[rev-vdW-DF2] tetragonal Y₄RuZn₃ [P4/mmm, No. 123]: density of states within about 0.2 eV of the Fermi level = 0.861 states/eV per atom
[r2SCAN+SOC] orthorhombic LaScO₃ [Pnma, No. 62], (001) biaxial strain, ε = +1.6%: calculated smallest direct gap = 4.517 eV; vs observed: unstrained LaScO3 (Pnma): band gap = 6.0 eV (onset of optical conductivity)
[PBEsol] rhombohedral In₂Ga₃SbAs₄ [R3m, No. 160]: energy of formation = -0.17 eV/atom
[TASK] orthorhombic KRbAg₂O₄ [Amm2, No. 38] (remark: doubtful): hole mass (harmonic mean over directions) = 3.604 m_e